wurtzite GaN in P63mc, Sc on Ga's site next to Sc on Ga's site
functional: HSE
binding energy (positive if they attract) (Sc_Ga(0) + Sc_Ga(0) → Sc_Ga–Sc_Ga(0)): 0.01 eV

monoclinic La₄Ti₅Si₄O₂₂ in #12
functional: r2SCAN+U
calculated least direct gap: 0.56 eV

Ti₅Si₂C₃ MAX phase(011̄2) surface, Si termination above Ti, Ti, C and TiC
functional: r²SCAN
tensile surface stress averaged over directions: 1.9 N/m

orthorhombic InGaAlSb₃ in #44, substitutional O impurity at the Sb site, 2b lattice site, (x, y, z) = (0, 0.5, 0.59), growth limit where this defect forms most easily
functional: r2SCAN+rVV10 with HSE06 band edges
remark: further charges may be stable
formation energy with Fermi level at valence band top (charge +1): 2.94 eV
formation energy with Fermi level at valence band top (charge -1): 3.09 eV
formation energy with Fermi level at valence band top (charge -2): 4.28 eV
formation energy with Fermi level at valence band top (charge -3): 5.60 eV

wurtzite aluminum nitride, Li–Y complex (Li(Al)–Y(Al))
functional: HSE
remark: the host may rearrange around Li_Al–Y_Al(+2)
net spin moment (charge +2): 2 μB

TiIr in Pm-3m, (100) surface, ending in half a plane of Ti over Ir
functional: r²SCAN
tensile surface stress averaged over directions: 6.0 N/m

tetragonal Li₅La₅Si₄N₁₂(100) surface in #117, Si termination above LiN
functional: r²SCAN
outer atoms move out from slab middle (Si): -0.48 Å

orthorhombic Ga₂GeO₄(120) surface in #40, half a layer of O termination above O and Ga, from the bulk band edges
functional: r²SCAN
electron affinity: 3.0 eV

CsNbB2O6 in Pmn21, O vacancy, site 2a at 0 0.94 0.39
functional: r2SCAN with HSE06 band edges
remark: further charges may be stable
zero phonon line (hole capture at charge +1): 3.49 eV
relaxation energy (hole capture at charge +1): 0.78 eV
mean phonon energy (hole capture at charge +1): 123 meV
classical barrier to nonradiative capture (hole capture at charge +1): 2.33 eV
emission peak if radiative (hole capture at charge +1): 2.70 eV
emission width at 300 K (hole capture at charge +1): 0.74 eV

orthorhombic W₃O₇(PO₄) in #19
functional: r2SCAN+U
volume: 14 Å³/atom
experiment: volume 13.63 Å³/atom (diffraction)

orthorhombic YNiO₃ (yttrium nickelate) in #62, neutral O monovacancy, under oxygen-rich conditions, 8d position at fractional coordinates 0.2, 0.55, 0.7
functional: r2SCAN+U
unrelaxed formation energy: 3.20 eV
change of net moment: 2 μB

monoclinic ZnH₂Se₂O₈(010) surface in #14, O (out of 3 O) termination above Se, 2 O (out of 3 O), O and ZnH
functional: r²SCAN
outer atoms move out from slab middle (O): -0.15 Å

trigonal MgCdTe₂ in #156, substitutional Ni impurity at the Mg site, at the defect's most favorable μ limit
functional: r2SCAN+rVV10 with HSE06 band edges
formation energy with Fermi level in mid gap: 0.96 eV

Pd₀.₅V₀.₅F₃ in #15, random-alloy phase
functional: r2SCAN+U
volume: 13 Å³/atom

AgScS2 in P-3m1, (10-12) surface, ending in S over AgSc, from the bulk band edges
functional: r²SCAN
ionization energy: 5.7 eV

hexagonal Dy₃CuGeSe₇ in #173, substitutional Al impurity at the Ge site, at the defect's most favorable μ limit
functional: r2SCAN with HSE06 band edges
remark: further charges may be stable
formation energy with Fermi level at valence band top (charge 0): 1.01 eV
formation energy with Fermi level at valence band top (charge -1): 1.25 eV

monoclinic RbSO₂F (rubidium fluorosulfite) in #11, (101̄) facet, S termination above 2 O
functional: r²SCAN
calculated gap at face: 4.63 eV

Cu2AlBS4 in I-4, interstitial H
functional: HSE
transition level above valence band (+1/-1): 1.17 eV
transition level below conduction band (+1/-1): 1.84 eV

BaSi2-type strontium digermanide(001) surface, Sr termination above 2 Ge
functional: r²SCAN
calculated gap at face: 0.63 eV

zincblende indium phosphide, Sᵢ migration, net charge 0
functional: CCSD(T) embedded in RPA+
migration barrier (in all three dimensions): 1.02 eV

rhombohedral KZn₄P₃ in #166, substitutional Al impurity at the Zn site, Wyckoff 6c, x = 0, y = 0, z = 0.41
functional: HSE
remark: further charges may be stable
transition level above valence band (+1/0): 1.20 eV
transition level below conduction band (+1/0): 0.00 eV

zincblende gallium arsenide, Wᵢ migration, net charge 0
functional: RPA+ on HSE06's orbitals
remark: At the highest saddle the closed shell isn't the lowest electronic state; If the spin changes on the way, to 2 unpaired electrons, the barrier in r2SCAN in the smaller cell could be as low as 1.54 eV; The program warned of excitonic_instability
migration barrier (in all three dimensions): 2.03 eV

Hf3GaN in Cmcm, (130) surface, ending in Ga over Hf
functional: r²SCAN
outer atoms move out from slab middle (Ga): 0.10 Å

orthorhombic Ca₂ZnSi₃(001) surface in #69, half a layer of Ca termination above 2 Si
functional: r²SCAN
tensile surface stress averaged over directions: 0.6 N/m